1. zinc-blende ZnS (F-43m), at 1.5 GPa: GGA-PBE volume 19.8 Å³ per atom [observed: ZnS (F-43m) at ambient pressure: volume = 19.09 Å³/atom (diffraction)]
2. β-quartz germanium dioxide: AM05 volume 16.6 Å³ per atom [observed: GeO2 (P42/mnm): volume = 9.20 Å³/atom (diffraction)]
3. Pb2Sn4S3Se3 (Pm), -1% uniaxial strain along [001]: PET-OMat-S (machine-learned potential) volume 27.2 Å³ per atom
4. Cd2Bi (P63/mmc), at 3 GPa: SevenNet-0 (machine-learned potential) volume 25.5 Å³ per atom
5. MgAg2Cd (Fm-3m): RPBE volume 19.6 Å³ per atom [observed: volume = 18.29 Å³/atom (diffraction)]
6. Ge1 Mo1 Si1 (P4/mmm), +0.75% biaxial strain in the (001) plane: GGA-PBEsol volume 14.2 Å³ per atom
7. Mg3 Mn1 O4 (Pm-3m): rigid-ion Morse (force field) volume 9.9 Å³ per atom
8. sodium hydroxide (NaOH) (Pbcm): PBE+D3 volume 9.5 Å³ per atom [observed: NaOH (P21/m): volume = 10.98 Å³/atom (diffraction)]
9. TaW (R-3m): PET-MAD-S 1.6 (machine-learned potential) volume 17.4 Å³ per atom
10. Ge1 Ta1 (F-43m): GGA-PBE volume 25.2 Å³ per atom
11. yttrium niobate (YNbO4) (P21), -2% biaxial strain in the (001) plane: PET-OMat-S (machine-learned potential) volume 12.1 Å³ per atom [observed: unstrained YNbO4 (C2/c): volume = 12.22 Å³/atom (diffraction)]
12. Ba1 Nb2 O6 Pb1 (P4/mmm): GGA-PBE volume 13.8 Å³ per atom
13. NaCl-type nickel monocarbide: AM05 volume 8.1 Å³ per atom
14. CdMnS2 (P3m1): DFT-LDA (remark: not the ground state) volume 22.3 Å³ per atom
15. chalcopyrite copper gallium diselenide (I-42d), +1.2% biaxial strain in the (001) plane: GGA-PBEsol volume 21.9 Å³ per atom [observed: unstrained CuGaSe2 (I-42d): volume = 21.76 Å³/atom (293 K, diffraction)]
16. Hg1 Se4 Y2 (P3m1), at 1.5 GPa: GGA-PBEsol volume 31.8 Å³ per atom